TiAuAl (space group P63/mmc) | r²SCAN+rVV10 | formation energy from the elements -0.55 eV atom⁻¹
L10 FePd | DFT (r2SCAN) | magnetic moment per atom 1.75 μ_B/atom; vs observed: Fe0.5Pd0.5 (alloy, Fm-3m): saturation moment per atom = 1.604 μB
Sr₂₄Sb₇(BO₃)₈As (space group P-3m1) | r²SCANh | cell volume per atom 20.9 Å³ per atom
Al2SiTe (space group C2/m) | DFT (r2SCAN) | K_0 27 GPa
Zr4PtAl (space group I422), (301) surface | DFT (r2SCAN) | E_surf 1.92 J/m2
Sr₃B₂S₆ (space group C2/c), (001) slab | DFT (r2SCAN) | valence band maximum below the vacuum level 4.97 eV
T2-MgAl2C2 (space group P-3m1) | r²SCAN+rVV10 | cell volume per atom 11.3 Å³ per atom; vs observed: volume = 11.49 Å³/atom (298 K, diffraction)
ZrPd₃ (space group Pm-3m), (100) slab | DFT (r2SCAN) | E_surf 1.89 J/m2
Cu2MgSiTe2S2 (space group C2) | DFT (r2SCAN) | cell volume per atom 22.8 Å³ per atom
CdMnSnO₄ (space group Imma) | hybrid DFT (HSE06) | calculated E_g^dir 0.75 eV | volumetric mass density 6.27 g/cc | energy relative to competing phases -3 meV atom⁻¹
AuSc₇In₈F₄₈ (space group R-3) | DFT (r2SCAN) | cell volume per atom 15.0 Å³ per atom
BaSm₂S₄ (space group Pnma) | r²SCAN+rVV10 | cell volume per atom 26.5 Å³ per atom; vs observed: volume = 26.47 Å³/atom (diffraction)
CsCl-type HfRh, (221) slab | DFT (r2SCAN) | work function Φ 3.67 eV
BaIr₂O₆ (space group R3), (02-21) slab | RPBE | Cl adsorption energy (RPBE) -1.54 eV
NaCl-type LiH, (100) slab | DFT (r2SCAN) | E_surf 0.37 J/m2
ZrNiSn (space group P6₃mc) | DFT (r2SCAN) | magnetic moment per atom 0.00 μ_B/atom